SevenNet-0 (machine-learned potential) run on CdIn2SnO6 (space group R3) finished: compression modulus = 143 GPa
SevenNet-0 (machine-learned potential) run on strontium hexafluoroplumbate (space group Fm-3m) finished: average volume per atom = 23.5 Å³/atom [observed: SrPbF6 (P42/mmc): volume 15.20 Å³/atom (diffraction)]
r²SCAN run on Ca4SnN4 (space group P-1) finished: min. optical phonon freq. at Γ (imag. as negative) = 96.83 cm⁻¹
PET-OMAD-S (machine-learned potential) run on Al3P2As (space group C2/m) finished: min. optical phonon freq. at Γ (imag. as negative) = 55.88 cm⁻¹